Calculated properties

GePb₂C₂Sn in P3m1 was studied in DFT (PBEsol), where its calculated E_gap equals 0.00 eV.
AsSBr in P6₃mc was studied in DD-PBE0, where its calculated E_gap equals 1.83 eV. In the lab, AsSBr (phase not stated) shows an optical gap of 2.67 eV (absorption edge).
BeAu₂GeO₄ in I4̄ was studied in r2SCAN meta-GGA, where its calculated E_gap equals 0.00 eV.
Within DD-PBE0+SOC, CaNb2O6 in C2/m (on the lattice of SrNb2O6) is found to have a calculated E_gap of 6.11 eV.
Within sX-LDA, Sb5AlN3P3 in P3m1 (on the lattice of In5AlN3P3) is found to have a calculated E_gap of 0.00 eV.
Within HSE06 hybrid DFT, AcScTeO₆ in P312 (+2% uniaxial strain along [0001], other dimensions held) is found to have a calculated E_gap of 4.84 eV.
Within rMS-RPBEl, Mg₆AgSn in P4/mmm (on the lattice of Mg6InSn) is found to have a calculated E_gap of 0.00 eV.
MgCdZn₂Se₄ in P4̄2m was studied in DFT-LDA, where its calculated E_gap equals 1.09 eV.
BSi₂As in I4̄2d (+1.5% biaxial strain in the (001) plane) was studied in PBE0, where its calculated E_gap equals 1.27 eV.
Within HSE06 hybrid DFT, Lu₂O₃ in R3̄ is found to have a calculated E_gap of 5.55 eV. Experiment gives Lu2O3 (Ia-3) a band gap of 5.79 eV (optical spectra).
ordered Hf₀.₅Zr₀.₅S₂ in P2/m (-1.6% biaxial strain in the (001) plane) was studied in TASK, where its calculated E_gap equals 1.48 eV.
Within HSE06 hybrid DFT, CdZnPb₂SbP₃ in P1 (at 8 GPa) is found to have a calculated E_gap of 0.36 eV.